DFT results

* rhombohedral yttrium bromide (YBr₃) (space group R3̄): r2SCAN+rVV10 and r2SCAN Fröhlich polaron constant α of conduction electrons 4.62, electron polaron binding energy 123 meV, Fröhlich α (holes) 4.17, binding energy E_pol of a hole polaron 112 meV, mean energy of the longitudinal polar phonons 25 meV
* orthorhombic CaB₂C₆ (space group Fmm2): r²SCAN stiffness matrix element C11 643 GPa, stiffness matrix element C12 1.5 GPa, stiffness matrix element C13 102 GPa, stiffness matrix element C22 131 GPa, stiffness matrix element C23 1.8 GPa, stiffness matrix element C33 639 GPa
* MgSiO₃ ilmenite, positive charge carriers (holes): HSE06 + SOC S (900 K, doping 1e+18 cm⁻³) 903 μV/K, S (900 K, doping 1e+19 cm⁻³) 705 μV/K, S (900 K, doping 1e+20 cm⁻³) 507 μV/K, S (900 K, doping 1e+21 cm⁻³) 309 μV/K
* KNa2BN2 (space group I4/mmm): r²SCAN electronic part of the relative permittivity (ε_el) 3.01, ε_ion 5.91, optical index n 1.74, linear birefringence 0.137, normal-incidence reflectivity from ε_∞ 0.072, α_el 8.70 Å³ per formula unit
* tetragonal tantalum nitride (TaN) (space group I4₁md), temperature: 300 K: r²SCAN κ_ph ∥ a 700 W/mK, lattice thermal conductivity κ_l in the b direction 700 W/mK, κ_lat (c axis) 280 W/mK; vs experimental value: TaN (P-6m2): thermal conductivity = 928 W/(m K) (along c, the total, of which electrons carry little, at room temperature, by time-domain thermoreflectance, on a single crystal); TaN (hexagonal): thermal conductivity = 8.31 W/(m K)
* Cu2CdGeSe4 (space group Pc), electrons: HSE06 + SOC S (900 K, doping 1e+18 cm⁻³) -370 μV/K, S (900 K, doping 1e+19 cm⁻³) -196 μV/K, S (900 K, doping 1e+20 cm⁻³) -110 μV/K
* hexagonal holmium manganese telluride (Ho₆MnTe₂) (space group P6̄2m): r2SCAN+rVV10 298 K rms displacement ⟨u_c²⟩^(1/2) of holmium atoms 0.095 Å, root-mean-square displacement of holmium perpendicular to the c axis at 298 K 0.087 Å, 298 K rms displacement ⟨u_c²⟩^(1/2) of manganese atoms 0.083 Å, root-mean-square displacement of manganese perpendicular to the c axis at 298 K 0.113 Å, 298 K rms displacement ⟨u_c²⟩^(1/2) of tellurium atoms 0.093 Å, root-mean-square displacement of tellurium perpendicular to the c axis at 298 K 0.087 Å
* orthorhombic Cu₂ZnSiS₄: r²SCAN hole polaron binding energy (Fröhlich model) 28 meV, binding energy E_b of the Frohlich electron polaron 14 meV
* rhombohedral GeSbTe₃ (space group R3̄), temperature: 600 K: r2SCAN+rVV10 median mean free path of heat-carrying phonons 16 nm, median group velocity of heat-carrying phonons 1.5 km s⁻¹, median phonon scattering time for heat-carrying modes 9.9 ps
* tetragonal sodium manganese oxide (Na₂Mn₂O₃) (space group P4₃2₁2): r2SCAN+U and HSE06 highest polar LO phonon frequency 640 1/cm
* PrScO3 (space group Pnma), at 600 K: r²SCAN κ_L 2.8 W/mK, κ_L (isotopically pure) 2.8 W/mK, phonon thermal conductivity for a grain size of 100 nm 2.2 W/mK, phonon thermal diffusivity D_ph 0.96 mm²/s, isochoric heat capacity Cv 2.97 MJ/(m³ K), heat-capacity-weighted anharmonic linewidth-to-frequency ratio in percent 5.4
* triclinic C₈H₁₁NO₇ (space group P1̄): r2SCAN and r2SCAN+rVV10 highest polar LO phonon frequency 3766 1/cm
* tetragonal Ag₂MnGeS₄ (space group I4̄): HSE electronic part of the relative permittivity (ε_el) 5.71, optical index n 2.39, linear birefringence 0.032, normal-incidence reflectivity from ε_∞ 0.168, α_el 25.8 Å³ per formula unit
* orthorhombic Ga₂Al₂As₂O₉ (space group Pbam): r²SCAN (remark: without LO-TO splitting) highest-frequency Γ mode without LO–TO splitting 933 1/cm
* cubic cesium palladium iodide (Cs₂PdI₆) (space group Fm3̄m): r2SCAN+rVV10 one-dimensional r.m.s. amplitude of vibration of cesium atoms at 298 K 0.173 Å, one-dimensional r.m.s. amplitude of vibration of palladium atoms at 298 K 0.126 Å, one-dimensional r.m.s. amplitude of vibration of iodine atoms at 298 K 0.168 Å
* orthorhombic silver palladium chloride (Ag₂PdCl₄) (space group Cmce), positive charge carriers (holes): r2SCAN + SOC (remark: The undoped crystal's own electrons and holes change the coefficient by 10 μV/K or more up to 10¹⁸ per cm³ at 900 K, and the second set's often at heavier doping and lower temperature too. Those values hang on the gap, and on giving electrons and holes the same relaxation time. r2SCAN usually makes a gap too narrow. HSE06 gives these bands a gap of 2.32 eV) S (600 K, doping 1e+18 cm⁻³) 706 μV/K, S (600 K, doping 1e+19 cm⁻³) 508 μV/K, S (600 K, doping 1e+20 cm⁻³) 316 μV/K, S (600 K, doping 1e+21 cm⁻³) 144 μV/K